First-principles data

- Y3Ca in Pmm2: HISS density of states within about 0.2 eV of the Fermi level 1.794 states/eV per atom, mean Fermi velocity 2.269 10⁵ m/s
- SnPb2Mg2S5 in R3m, pressure: 1 GPa: r2SCAN computed band gap 0.47 eV
- Ni4AlGe3 in Im-3m: LDA volume 12.0 Å³/atom
- MgMoO4 in C2/c: AM05 mean electronic relative permittivity 4.463, long-wavelength refractive index (mean over directions) 2.112; vs measured: MgMoO4 (C2/m): refractive index = 1.82 (powder, at 589 nm, least principal value, grain immersion in white light)